Na3MoO4Cl (P4/nmm): theory against experiment

Lattice constant c
- calculated, revTPSS: 5.376 Å
- calculated, r2SCAN meta-GGA: 5.304 Å
- calculated, DFT-LDA: 5.189 Å
- calculated, RPBE: 5.526 Å
- calculated, MS2: 5.301 Å
- calculated, r2SCANh: 5.298 Å
- calculated, DFT (PBEsol): 5.316 Å
- calculated, PBE+D3: 5.305 Å
- calculated, r2SCAN+D3: 5.264 Å
- calculated, PBE0: 5.347 Å
- calculated, HSEsol: 5.288 Å
- calculated, HSE06 hybrid DFT: 5.35 Å
- calculated, optB88-vdW: 5.318 Å
- calculated, LAK: 5.259 Å
- expt.: 5.341 Å (296 K, diffraction)

Volume
- calculated, BLYP: 17.7 Å³/atom
- calculated, vdW-DF3-opt2: 16.44 Å³/atom
- calculated, PBE+U: 17.3 Å³/atom
- calculated, AM05: 17.11 Å³/atom
- calculated, PBE0: 16.73 Å³/atom
- calculated, DFT (PBE): 17.29 Å³/atom
- calculated, r2SCAN+D3: 16.04 Å³/atom
- calculated, r2SCAN meta-GGA: 16.38 Å³/atom
- calculated, DFT-LDA: 15.42 Å³/atom
- calculated, SCAN: 16.03 Å³/atom
- calculated, PBE+D3: 16.47 Å³/atom
- calculated, DFT (PBEsol): 16.53 Å³/atom
- calculated, HSE06 hybrid DFT: 16.76 Å³/atom
- calculated, r2SCAN0: 16.16 Å³/atom
- expt.: 16.66 Å³/atom (296 K, diffraction)

Lattice constant a
- calculated, r2SCAN0: 7.418 Å
- calculated, revTPSS: 7.553 Å
- calculated, HSE06 hybrid DFT: 7.509 Å
- calculated, HSEsol: 7.428 Å
- calculated, PBE0: 7.505 Å
- calculated, HSE06+D3: 7.373 Å
- calculated, DFT (PBEsol): 7.482 Å
- calculated, rVV10: 7.481 Å
- calculated, PBE+U: 7.591 Å
- calculated, r2SCAN meta-GGA: 7.456 Å
- calculated, SCAN: 7.404 Å
- calculated, r2SCANh: 7.44 Å
- calculated, DFT-LDA: 7.313 Å
- calculated, DFT (PBE): 7.591 Å
- expt.: 7.494 Å (296 K, diffraction)